DFT results

Within GGA-PBE, a sheet of Ga2TeSe (-0.5% biaxial strain in its plane) (remark: without LO-TO splitting) is found to have a top optical phonon of 286 cm-1.
wurtzite InSb [P6$_{3}$mc] ((0001) in-plane biaxial strain of +1.6%, no out-of-plane cell relaxation) was studied in GGA-PBE (remark: without LO-TO splitting), where its top optical phonon equals 158 cm-1. Experimentally, unstrained InSb (zincblende, F-43m) has a highest zone-centre phonon of 179.6 cm⁻¹ (300 K, polarized micro-Raman).